Crystal	Symmetry	Case	Theory	Remark	Result	expt.
Sc2PbSnO6	R3	-	HSE06 hybrid DFT	-	theoretical bandgap energy 3.54 eV	-
GeSiC2	P-4m2	-	PBEsol on HSE06 bands + SOC	-	electron mobility along the c axis at 300 K 2089 cm²/Vs; electron mobility μ_e normal to the strain plane at 300 K 2089 cm²/Vs	-
CrAlS3	Cmc21	-	r²SCAN+rVV10	-	cell volume per atom 19.3 Å³ per atom	-
Ag2PS4	I-42m	-	mBEEF	doubtful: it includes the strain energy of another functional's geometry	formation energy from the elements -0.20 eV atom⁻¹	-
In2TeSe	Cm	uniaxial [010] strain of +3%	HSE06+D3	-	cell volume per atom 31.3 Å³ per atom	-
Mg3CdSTe3	R3m	-	PBEsol+D3(BJ)	-	formation energy from the elements -0.76 eV atom⁻¹	-
Nb5Cr	Cmmm	at 20 GPa	PET-OMat-S (machine-learned potential)	-	wavenumber of the lowest-lying optical phonon at the Brillouin zone centre (negative if imaginary) 132.7 1/cm	-
SrCa2SiCl2	Immm	in the SrPb2SiCl2 lattice	HSE06 hybrid DFT	-	theoretical bandgap energy 0.31 eV	-
elemental bismuth-I	-	uniaxial [1-100] strain of -1.5%	BEEF-vdW	-	cell volume per atom 38.7 Å³ per atom	unstrained Bi (R-3m): volume 35.07 Å³/atom (78 K, diffraction)
cinnabar-type mercury(II) selenide	P3221	-	rev-vdW-DF2	-	theoretical direct gap E_g,dir 0.587 eV	HgSe (F-43m): band gap 0.0 eV (zero-gap material)
Sr3PN	Cm	-	GGA-PBEsol	-	formation energy from the elements -0.73 eV atom⁻¹	-
LuCoPO	P4/nmm	+1.5% (001) biaxial strain	HSE06 hybrid DFT	-	magnetization M 0.16 Bohr magnetons per atom	-
Fe3GaSb2	P6/mmm	-	HSE12	-	theoretical bandgap energy 0.00 eV	-
Na2AgAuF4	Pm	-	r2SCAN meta-GGA	-	formation energy from the elements -1.87 eV atom⁻¹	-
MgMoTeO6	P312	-	LDA+U	-	bulk modulus K 132 GPa	-
SrCo2Al9	P6/mmm	-	PBEsol+DMFT	-	long-time d-shell moment in the paramagnet (maximum over sites) 0.024 μB; maximum equal-time d-shell moment 1.284 μB; quasi-particle mass in units of the bare band mass 1.061	-